Computed values

Ca4NiS6 (R-3c) was studied in SCAN+rVV10, where its atomic volume equals 20.7 A^3/atom.

Within SevenNet-0 (machine-learned potential), Cd5Zn2Se2Te5 (R3m) (+1.6% uniaxial strain along [0001]) is found to have an atomic volume of 32.6 A^3/atom.

Within DFT (r2SCAN), PtZr₂SiGe (I4/m) is found to have an atomic volume of 17.3 A^3/atom.

Within PET-OMat-S (machine-learned potential), Sn₃Ge₃Se₅Te (P4mm) is found to have an atomic volume of 26.6 A^3/atom.

SnCd₄Se₅ (I4/mmm) (uniaxial [110] strain of +0.75%) was studied in PET-OMat-S (machine-learned potential), where its atomic volume equals 24.6 A^3/atom.

Measurements on CdTe (F-43m) find a volume of 34.01 Å³/atom (diffraction). Within rev-vdW-DF2, CdTe (Pnma) is found to have an atomic volume of 33.7 A^3/atom.

CdCu₂GeS₂Te₂ (Fmm2) (uniaxial [001] strain of -0.75%) was studied in hybrid DFT (HSE06), where its atomic volume equals 24.2 A^3/atom.

Within DFT (PBEsol), YO (Fm-3m) is found to have an atomic volume of 13.4 A^3/atom.

Bi₃Tl₃Te₅Se (Cm) was studied in DFT (r2SCAN), where its atomic volume equals 35.2 A^3/atom.

Within hybrid DFT (HSE06), SnZr₅N₈ (F-43m) is found to have an atomic volume of 13.4 A^3/atom.

Within DFT (PBEsol), In₂NP (P3m1) (P3m1-ordered, unlike-pair fraction 12%) is found to have an atomic volume of 19.9 A^3/atom.

Au₂InSb (P2₁/m) (P21/m-ordered, unlike-pair fraction 60%) was studied in DFT (PBEsol), where its atomic volume equals 21.3 A^3/atom.